1. Sn3Se5S in R3, sheet, 2 layers: LDA computed bandgap energy 0.61 eV; vs measured: bulk Sn3Se5S (alloy, P-3m1): optical gap 1.41 eV (300 K, piezoreflectance)
2. CuZnO2 in P3m1: PBEsol density of states within about 0.4 eV of the Fermi energy 0.671 states/eV per atom
3. ordered In0.25Ga0.75S in P3m1, #156, As_S (site 1 of 4), 1 out of 16: PBEsol+D3 (remark: doubtful) M_tot per cell 0.465 μB, largest atomic spin magnetic moment 0.112 μB
4. Zr2BiNaO6 in C2/m, #12: PBE hole eff. mass (directional harmonic avg.) 1.829 m₀, Voigt–Reuss–Hill shear modulus 30.65 GPa, E_VRH 75.52 GPa, Γ-point frequency of the computational cell's topmost phonon branch 742.5 cm^-1, Poisson's ratio ν_H in the Hill approximation 0.232, polycrystalline longitudinal sound velocity 4.226 km s⁻¹
5. Zn3STe2 in P3m1, #156, neutral Vac_Te (site 2 of 4), calculated in a cell of 36 atoms: HSE06@PBE computed largest eigenvalue gap in the neighborhood of the Fermi level 1.054 eV, computed energy gap between occupied and unoccupied states 1.054 eV
6. AuAg in P6_3/mmc, #194: LDA crystal density 15.54 g cm⁻³, avg. NN distance r_NN 2.841 Å, unit-cell parameter a 2.841 Å, cell parameter along the c axis 9.321 Å, mean separation ⟨d⟩ between gold and its 12 closest neighbors 2.845 Å, mean separation ⟨d⟩ between silver and its 12 closest neighbors 2.845 Å
7. Al4Ba (100) in I4/mmm, #139, d_slab = 6.9 Å: PBE γ_surf 0.81 J/m²
8. Sr2CuO3 in Immm, Y substituting for Sr, 25% Y: RPBE (remark: doubtful) density of states within about 0.4 eV of the Fermi energy 0.249 states/eV per atom
9. BiCdS2Br in C2/m, #12: MACE-MPA-0 (machine-learned potential) formation energy from the elements -0.63 eV per atom
10. molybdomenite (PbSeO3), 2D sheet, thickness 1 layer: LDA IP 5.88 eV
11. 4H-SiC in P63mc, B substituting for C (site 1 of 2), under -1.6% of biaxial strain in the (0001) plane, 1 in 16: LDA (remark: doubtful: it includes the strain energy of another functional's geometry) substitutional energy 2.21 eV
12. Ag2Se (100) in Cmcm, #63, d_slab = 6.8 Å: LDA IP 5.41 eV